Computed values

HSE06 gives the strontium copper selenide SrCuSe₂ (#63) (remark: doubtful: it includes the strain energy of another functional's geometry) a formation energy of -1.16 eV/atom.
r2SCAN gives CsCdCO3F (P-6m2) (remark: doubtful) a hole eff. mass (directional harmonic avg.) of 5.195 mₑ.
r2SCAN gives the Yb-Cu-In compound YbCuIn₅ (#123) a mean atomic volume of 23.1 Å³/atom.
r2SCAN gives orthorhombic barium silicide (#62) a CBM effective mass of 0.40 mₑ.
r2SCAN gives PdAuSn2 (P-3m1) (at 2 GPa) an elastic tensor component C13 of 90.27 GPa, an elastic tensor component C33 of 172.3 GPa, an elastic tensor component C44 of 51.95 GPa, a VRH Poisson's ratio of 0.380, a longitudinal acoustic velocity (polycrystalline average) of 3.784 km/s and a transverse wave speed c_T in a polycrystalline solid of 1.663 km/s.
vdW-DF3-opt2 predicts that the scandium nitride Sc₃N (#167) has an electronic DOS in a window of about ±0.2 eV centered on the Fermi energy of 1.342 states/eV per atom.
PBEsol predicts that the Mn-Co-Al compound MnCoAl (#107) has a mean atomic volume of 11.6 Å³/atom.
r2SCAN predicts that the yttrium indium ruthenium oxide YInRu₂O₇ (#74) (remark: not the ground state) has an electronic DOS in a window of about ±0.4 eV centered on the Fermi energy of 0.237 states/eV per atom, a spin polarization around the Fermi energy of -95.07 %, a Voigt–Reuss–Hill shear modulus of 90.90 GPa, a Young's modulus (Voigt–Reuss–Hill average) of 238.1 GPa, a highest spin magnetic moment among all atomic sites of 1.345 μ_B and a VRH Poisson's ratio of 0.310.
r2SCAN gives 4H-germanium (+3% uniaxial strain along [0001]) a theoretical bandgap energy of 0.00 eV.
HSE06 predicts that Rb2CuBrCl2I (Amm2) (remark: not the ground state) has a mean atomic volume of 37.7 Å³/atom.
SevenNet-0 (machine-learned potential) predicts that the Co-Ni-Pt-Cu compound Co₂Ni₃Pt₅Cu₆ (#1) (P1 order with 41% unlike pairs) has an energy relative to the P1 ordering with 59% unlike pairs of 57.29 meV/atom.
optB86b-vdW gives ZrTiGe₂O₈ (#82) (+2.4% biaxial strain in the (001) plane, other dimensions held) a theoretical bandgap energy of 2.40 eV.
HSE06 gives Al₂Ga₂N₃As (#156) (remark: doubtful: it includes the strain energy of another functional's geometry) a formation energy of -0.58 eV/atom.
HSE06 predicts that the Ag-Cu compound Ag₇Cu (#12) has a mean atomic volume of 17.1 Å³/atom.
r2SCAN gives InGa₃P₃Sb (#156) (remark: without LO-TO splitting) a maximum zone-center phonon frequency (no LO-TO splitting) of 365 cm-1.
rev-vdW-DF2 gives MoSSe (#156) a formation energy of -0.85 eV/atom.
PET-OMAD-S (machine-learned potential) gives the lithium scandium bismuth oxide LiSc₂BiO₆ (#146) (-2.25% biaxial strain in the (0001) plane, other dimensions held) a strain energy of 11.90 meV/atom and an average in-plane stress (tensile positive) of -7.554 GPa.
LAK gives Al₃B₄N₇ (#160) (-0.5% uniaxial strain along [11-20]) a theoretical bandgap energy of 4.07 eV.
r2SCAN gives LaAg₂GeSb (#129) a theoretical bandgap energy of 0.00 eV.
PET-OMat-S (machine-learned potential) gives pyrite-type MgSe2 (Pa-3) a mean atomic volume of 23.1 Å³/atom.
PBEsol predicts that the Ru-Rh compound RuRh (#164) has an electronic DOS in a window of about ±0.2 eV centered on the Fermi energy of 1.161 states/eV per atom.
HSE06 gives Pb₃ZnS₂Se₂ (#160) (remark: doubtful: it includes the strain energy of another functional's geometry) a formation energy of -0.52 eV/atom.
WC predicts that BaCo2Si (Pmmn) has an electronic DOS in a window of about ±0.2 eV centered on the Fermi energy of 1.011 states/eV per atom, a spin polarization around the Fermi energy of -36.19 % and a highest spin magnetic moment among all atomic sites of 1.238 μ_B.
GAM predicts that Pd2SSe (P-4m2) has an elastic tensor component C13 of 71.09 GPa, an elastic tensor component C33 of 126.9 GPa, an elastic tensor component C44 of 12.37 GPa, a VRH Poisson's ratio of 0.395, a longitudinal acoustic velocity (polycrystalline average) of 3.799 km/s and a transverse wave speed c_T in a polycrystalline solid of 1.581 km/s.
TPSS gives Cu₅S₄Te (#82) (remark: doubtful: it includes the strain energy of another functional's geometry) a formation energy of -0.05 eV/atom.
optB88-vdW gives Mg4GaPb5 (P4/mmm) (on the lattice of Mg4GaSn5) a theoretical bandgap energy of 0.00 eV.
When CaAl2S4 (Fddd) is measured, the band gap is 4.63 eV (single crystal, 300 K, optical energy gap). evGW0@r2SCAN predicts that CaAl2S4 (I422) has a theoretical bandgap energy of 5.35 eV.
HSE06 gives the Ni-Pt-Cu compound Ni₄Pt₅Cu (#123) an electronic DOS in a window of about ±0.2 eV centered on the Fermi energy of 0.347 states/eV per atom, a spin polarization around the Fermi energy of -33.61 % and a highest spin magnetic moment among all atomic sites of 1.288 μ_B.
PET-OMAD-S (machine-learned potential) predicts that Zr2ScFe2Cu (I4mm) (+2.4% biaxial strain in the (110) plane) has a strain energy of 12.35 meV/atom and an average in-plane stress (tensile positive) of 5.204 GPa.
HSE06 predicts that NaAgGaAlO₄ (#82) (I-4 order with 100% unlike pairs) has a theoretical bandgap energy of 2.85 eV.
optB88-vdW predicts that the nickel germanide Ni₂Ge₃ (#15) (remark: doubtful: it includes the strain energy of another functional's geometry) has a formation energy of -0.08 eV/atom.
HSE12 gives the Ti-Ag compound TiAg₈ (#139) an electronic DOS in a window of about ±0.2 eV centered on the Fermi energy of 0.396 states/eV per atom, a spin polarization around the Fermi energy of 24.81 % and a highest spin magnetic moment among all atomic sites of 1.588 μ_B.